In the lab, LaN (Fm-3m) shows a bulk modulus of 135 GPa (rocksalt (B1), powder, 300 K, high-pressure XRD). We ran DFT-PBEsol on rocksalt lanthanum nitride and found that its bulk modulus B_0 is 129 GPa.